AgFSSr (space group P4/nmm) (-2.4% strain applied along the [001] axis) was studied in HSE06@PBE, where its calculated Eg (direct) equals 2.401 eV.
AlAsGa5P5 (space group Cm) (P = 1.5 GPa) was studied in r²SCAN+rVV10, where its calculated Eg (direct) equals 1.205 eV.
Within HSE06@PBE, γ-Ge3N4 is found to have a calculated Eg (direct) of 3.486 eV.
GeSn5O6 (space group P4mm) was studied in HSE03, where its calculated Eg (direct) equals 1.812 eV.
Within HSE06@PBE, GeO8Si2Sn (space group Immm) (P = 3 GPa) is found to have a calculated Eg (direct) of 4.570 eV.
hexagonal Si2W (space group P6222) was studied in DFT (r2SCAN) (remark: doubtful: the gap is so narrow that the bands may be crossed or inverted), where its calculated Eg (direct) equals 0.824 eV.
BrIPb (space group P4/nmm) was studied in HSE06@PBE, where its calculated Eg (direct) equals 2.583 eV.
ordered In0.75Ga0.25N (space group Pm) (-0.8% strain applied along the [010] axis) was studied in DFT (LDA) (remark: doubtful: the gap is so narrow that the bands may be crossed or inverted), where its calculated Eg (direct) equals 0.117 eV.
In the lab, unstrained CSi (3C, F-43m) shows a smallest direct gap of 5.8 eV (X5v-X1c critical point transition, assigned with band calculation, reflectivity). moissanite-6H (CSi) (-1.2% isotropic strain within the (11-20) plane) was studied in HSE06@PBE, where its calculated Eg (direct) equals 4.173 eV.
Within optB88-vdW, HfTi3O8 (space group Cmmm) (-1.5% biaxial strain in the (100) plane) is found to have a calculated Eg (direct) of 2.094 eV.
Experimentally, La2O3 (C-form, Ia-3) has an optical gap of 5.6 eV (film, onset of strong absorption, UV absorption edge). hexagonal La2O3 (space group P-3m1) was studied in hybrid DFT (HSE06), where its calculated Eg (direct) equals 5.533 eV.
When MnSe (F-43m) is measured, the band gap is 3.4 eV (film). MnSe (space group P63/mmc) (under uniaxial strain of +1% in the [0001] direction, other dimensions fixed) was studied in DFT (r2SCAN), where its calculated Eg (direct) equals 1.663 eV.
ordered Sc0.5Al0.5N (space group R-3m) (+0.5% isotropic strain within the (10-10) plane) was studied in DFT (PBEsol), where its calculated Eg (direct) equals 2.520 eV.
half-Heusler TiPtGe (space group F-43m) was studied in r²SCANh, where its calculated Eg (direct) equals 2.498 eV.
In experiments on unstrained YNbO4 (C2/c), the band gap is 4.4 eV (transmittance). Within DFT (PBEsol), YNbO4 (space group P2/c) (+0.75% biaxial strain in the (010) plane) is found to have a calculated Eg (direct) of 3.663 eV.
ordered Cd0.5Zn0.5S (space group P3m1) was studied in GW (G₀W₀@PBE), where its calculated Eg (direct) equals 2.303 eV.
Cs2SnI6 (space group Fm-3m) was studied in hybrid DFT (HSE06), where its calculated Eg (direct) equals 0.741 eV.
When GaTe0.5Se0.5 (alloy, monoclinic, C2/m) is measured, the band gap is 1.8 eV (nanostructure, photoluminescence). Ga2TeSe (space group P-6m2) (-1% biaxial strain in the (0001) plane) was studied in PBE+D3(BJ), where its calculated Eg (direct) equals 0.390 eV.
Within hybrid DFT (HSE06), HfPtS4 (space group P2/m) is found to have a calculated Eg (direct) of 1.875 eV.
NaLaHf2O6 (space group I-42m) (+2% uniaxial strain along [001]) was studied in DFT (PBEsol), where its calculated Eg (direct) equals 4.104 eV.
In experiments on Lu3NbO7 (alloy, Fm-3m), the band gap is 3.8 eV (absorption edge in optical transmission). Lu3NbO7 (space group Cmmm) was studied in HSE06@PBE, where its calculated Eg (direct) equals 4.722 eV.
GeHfO8SiZr (space group P-1) was studied in DFT (PBE), where its calculated Eg (direct) equals 1.461 eV.
ordered MgSe0.75Te0.25 (space group P3m1) (under uniaxial strain of +1.6% in the [1-100] direction, other dimensions fixed) was studied in GLLB-SC, where its calculated Eg (direct) equals 3.467 eV.
Within HSE06@PBE, H3ISr2 (space group P-3m1) (-1% strain applied along the [1-100] axis) is found to have a calculated Eg (direct) of 3.608 eV.